L12 FePd3 (111), 6.7 Å film by LDA (VWN) (remark: doubtful: it includes the strain energy of another functional's geometry) → E_surf 2.0 J/m^2
ordered W0.75Mo0.25O3 in P4, substitutional niobium impurity at the tungsten site (site 1 of 3), 1 in 6 by DFT-PBEsol → lattice parameter along the a axis 5.324 Å, lattice parameter c 7.942 Å, average of the 5 shortest interatomic distances from the doping site 1.920 Å, change in average atomic volume 4.152 %
Mg2SnCdSe4 in P4/mmm, substitutional gallium impurity at the cadmium site, 1 in 4 by DFT (LDA) (remark: doubtful: it includes the strain energy of another functional's geometry) → energy of substitution 0.2 eV
FeSi-type RuSi in P213, Re substituting for Ru, 12.5% Re by DFT-PBE → lattice parameter along the a axis 4.744 Å, average of the 13 shortest interatomic distances from the doping site 2.723 Å, change in average atomic volume 0.684 %
TiSnS3Se in P3m1, substitutional indium impurity at the titanium site (next to 3 S and 3 Se), 1 in 6 by rev-vdW-DF2 (remark: doubtful: it includes the strain energy of another functional's geometry) → energy of substitution 3.0 eV
NaSb3F10 in P63, neutral fluorine vacancy (site 2 of 4), 28-atom cell by WC → calculated widest DOS gap near the Fermi level EF 2.492 eV, calculated energy of the lowest unoccupied state relative to the highest occupied state 0.975 eV [observed: undoped NaSb3F10 (P63): band gap = 5.0 eV]
Nb3S2O2 in Pm by MACE-MPA-0 (machine-learned potential) → E_form -1.5 eV/atom
YCuAs2 in P4/nmm, Si substituting for As (4-fold site), 1 in 16 by DFT-r2SCAN (remark: doubtful: it includes the strain energy of another functional's geometry) → energy of substitution 1.3 eV
cristobalite-type boron phosphate in I-4, substitutional germanium impurity at the phosphorus site, 1 in 5 by optB88-vdW → M_tot per cell 1 μB, largest local spin magnetic moment μ_spin 0.177 μB
tetragonal zirconia, neutral zirconium vacancy, 48-atom cell, Zr-rich by SevenNet-l3i5+D3(BJ) (machine-learned potential) → defect formation enthalpy ΔHf 16.3 eV
AlCu in P-6m2, (11-20) surface, 12.4 Å film by DFT-PBEsol → vacuum work function 4.2 eV
LaNi2Si in R-3m by DFT-PBEsol → electronic density of states near the Fermi level (within about 0.2 eV) 0.715 states/eV per atom, average Fermi velocity 4.206 10⁵ m/s
ordered HgSe0.5Te0.5 (11-20) in P3m1, 4.4 Å film by DFT-PBEsol → VBM depth below vacuum 5.2 eV
CuAl4 in Immm by DFT (LDA) → electronic density of states near the Fermi level (within about 0.2 eV) 0.400 states/eV per atom
BiSbSe2Te, neutral Se vacancy (next to 2 Bi and 1 Sb) in a sheet, 20-atom cell by DFT-PBEsol → VBM depth below vacuum 5.1 eV
Ga6P2AsSb3 in P3m1, neutral gallium-on-phosphorus antisite defect (site 1 of 2), 36-atom cell by DFT-PBEsol (remark: doubtful) → calculated energy of the lowest unoccupied state relative to the highest occupied state 0.000 eV